Q: What does PBE0 give for Pb3ZnS2Te2 (P3m1)?
A: The theoretical direct band gap is 2.367 eV.

Task: estimate the HSE result for NaS (Cmce) (+2.25% [100]/[010] shear strain).
Answer: theoretical direct band gap 3.088 eV, reciprocal of the direction-averaged inverse hole effective mass 1.470 m_e, strain energy E_s 0.256 meV per atom and τ 0.163 GPa

Task: estimate the DD-RSH-CAM result for CO2 (P4_2/mnm) (4 GPa).
Answer: theoretical direct band gap 12.71 eV

Q: What does evGW0@r²SCAN give for Zn2SnSiW2O12 (P-3)?
A: The theoretical direct band gap is 4.287 eV.

Task: estimate the AM05 result for rhombohedral BaBiO3 (under uniaxial strain of -3% in the [0001] direction).
Answer: theoretical direct band gap 1.294 eV

Task: estimate the M05-2X result for C6H2Cl4 (P2_1/c).
Answer: theoretical direct band gap 7.325 eV

Q: What does ωB97X give for Ba2PbZr3O9 (C2) (+3.6% biaxial strain parallel to (100))?
A: The theoretical direct band gap is 9.999 eV.

Q: What does GGA-PBEsol give for Ca2GeF8 (C2/m)?
A: The theoretical direct band gap is 5.362 eV.

Q: What does B3LYP give for Ga2TaNbO8 (Cmmm) (6 GPa)?
A: The theoretical direct band gap is 3.607 eV.

Q: What does r²SCAN+D3(BJ) give for C28H22O2S4 (P2_1/c) (2 GPa)?
A: The theoretical direct band gap is 1.355 eV.

Task: estimate the GGA-PBEsol result for YTaN2O (Ima2).
Answer: theoretical direct band gap 1.341 eV
Experimentally, YTaN2O (alloy, Pnma) has a band gap of 2.1 eV (diffuse reflectance).

Q: What does r²SCAN give for SrSn3Ti4O12 (Amm2) (at 16 GPa)?
A: The theoretical direct band gap is 0.991 eV.

Task: estimate the HSE result for MgZn7S7Se (P3m1).
Answer: theoretical direct band gap 2.963 eV and median energy of optical excitations 7.436 eV

Q: What does HSE12 give for Au4TeSeS6 (P1)?
A: The theoretical direct band gap is 2.149 eV and the median energy of optical excitations is 4.910 eV.

Q: What does HSE give for Nb9AsO25 (P4/n) (under uniaxial strain of +3% in the [110] direction)?
A: The theoretical direct band gap is 3.843 eV, the reciprocal of the direction-averaged inverse hole effective mass is 3.238 m_e, the strain energy E_s is 7.809 meV per atom and the applied uniaxial stress (σ > 0 for tension) is 6.019 GPa.

Task: estimate the DD-r²SCANH result for VNO2F6 (Cmmm) (at 2 GPa).
Answer: theoretical direct band gap 7.496 eV

Task: estimate the HSE result for Ca6Si2NF (Fm-3m).
Answer: theoretical direct band gap 0.690 eV

Task: estimate the r²SCAN+rVV10 result for alpha-WSnO4.
Answer: theoretical direct band gap 1.557 eV
Measurements on WSnO4 (β, P213) find a band gap of 2.7 eV (approximate).

Q: What does HSE give for Pb6SSeTe4 (Cm) (-2% biaxial strain parallel to (100))?
A: The theoretical direct band gap is 0.898 eV, the strain energy E_s is 8.282 meV per atom and the average in-plane normal stress (+ tensile, − compressive) is -2.170 GPa.

Task: estimate the SG4 result for MgSc2SnO6 (P-6m2).
Answer: theoretical direct band gap 1.323 eV

Q: What does r²SCAN give for Mg2As2O7 (C2/m) (on the lattice of Mg2Ta2O7)?
A: The theoretical direct band gap is 3.126 eV.

Task: estimate the r²SCAN result for Y3TaO7 (Cmcm) (-3% biaxial strain parallel to (010)).
Answer: theoretical direct band gap 3.853 eV

Q: What does GW (G0W0 from PBE) give for MgTiO3 (P4mm)?
A: The theoretical direct band gap is 5.075 eV.
In experiments on MgTiO3 (geikielite, R-3), the band gap is 3.7 eV.

Task: estimate the DD-RSH-CAM result for trirutile-type MgTa2O6 (under uniaxial strain of +1.5% in the [110] direction).
Answer: theoretical direct band gap 5.438 eV
In the lab, unstrained MgTa2O6 (P42/mnm) shows a band gap of 4.28 eV (absorption edge in optical transmission).